Simulation summary

ordered Mg0.5Hg0.5Se [I-42d], temperature: 300 by r2SCAN+rVV10 => phonon thermal conductivity along the c axis at 300 K from r2SCAN Boltzmann transport calculations 0.68 W/m-K
Hg2BeTe3 [Cc], temperature: 300 by DFT (r2SCAN) => phonon thermal conductivity along the c axis at 300 K from r2SCAN Boltzmann transport calculations 0.80 W/m-K
Ba6Ga2O8(O2) [I4/m], temperature: 300 by DFT (r2SCAN) => phonon thermal conductivity along the c axis at 300 K from r2SCAN Boltzmann transport calculations 1.54 W/m-K
chalcopyrite copper gallium ditelluride, temperature: 300 by r2SCAN+rVV10 => phonon thermal conductivity along the c axis at 300 K from r2SCAN Boltzmann transport calculations 13.17 W/m-K; vs measured: thermal conductivity = 6.7 W/(m K) (300 K, less the electrons' part, lattice part)
orthorhombic MgSiN2 [Pna21], temperature: 300 by DFT (r2SCAN) => phonon thermal conductivity along the c axis at 300 K from r2SCAN Boltzmann transport calculations 60.36 W/m-K; vs measured: thermal conductivity = 23 W/(m K) (polycrystal, 300 K)
chalcopyrite zinc silicon diphosphide [I-42d], temperature: 300 by DFT (r2SCAN) => phonon thermal conductivity along the c axis at 300 K from r2SCAN Boltzmann transport calculations 27.91 W/m-K
InSiTe3 [R-3], temperature: 300 by r2SCAN+rVV10 => phonon thermal conductivity along the c axis at 300 K from r2SCAN Boltzmann transport calculations 0.84 W/m-K; vs measured: InSiTe3 (P-3): thermal conductivity = 0.75 W/(m K) (polycrystal, 95% dense, 295 K, laser flash)
Ga3AlN4 [Pmn21], temperature: 300 by DFT (r2SCAN) => phonon thermal conductivity along the c axis at 300 K from r2SCAN Boltzmann transport calculations 137.04 W/m-K
Ag2BeSiTe4 [I-42m], temperature: 300 by DFT (r2SCAN) => phonon thermal conductivity along the c axis at 300 K from r2SCAN Boltzmann transport calculations 1.43 W/m-K
Cu2MgSiSe2S2 [Pmn21], temperature: 300 by DFT (r2SCAN) => phonon thermal conductivity along the c axis at 300 K from r2SCAN Boltzmann transport calculations 4.02 W/m-K
ZnZrNb2O8 [C2/c], temperature: 300 by DFT (r2SCAN) => phonon thermal conductivity along the c axis at 300 K from r2SCAN Boltzmann transport calculations 3.18 W/m-K
Sr4CaO5 [R-3m], temperature: 300 by DFT (r2SCAN) => phonon thermal conductivity along the c axis at 300 K from r2SCAN Boltzmann transport calculations 7.04 W/m-K
ordered Mg0.5Zn0.5S [Pna21], temperature: 300 by r2SCAN+rVV10 => phonon thermal conductivity along the c axis at 300 K from r2SCAN Boltzmann transport calculations 13.45 W/m-K
MgZnPtO4 [P4122], temperature: 300 by DFT (r2SCAN) => phonon thermal conductivity along the c axis at 300 K from r2SCAN Boltzmann transport calculations 32.57 W/m-K
ordered MgSe0.5S0.5 [R-3m], temperature: 300 by r2SCAN+rVV10 => phonon thermal conductivity along the c axis at 300 K from r2SCAN Boltzmann transport calculations 6.06 W/m-K
In2Ga4O9 [P-3c1] by DFT (r2SCAN) => phonon thermal conductivity along the c axis at 300 K from r2SCAN Boltzmann transport calculations 8.69 W/m-K, phonon mean free path at 50% cumulative lattice thermal conductivity at 300 K (BTE, r2SCAN) 43.7 nm, average LTC at 300 K excluding isotope scattering, from r2SCAN Boltzmann transport calculations 7.20 W/m-K, relative weight of four-phonon processes in the scattering of heat-conducting phonons at 300 K (r2SCAN Boltzmann transport) 6.9 %, phonon thermal conductivity κph in the direction where it is highest, from the Boltzmann equation with r2SCAN at 300 K 8.69 W/m-K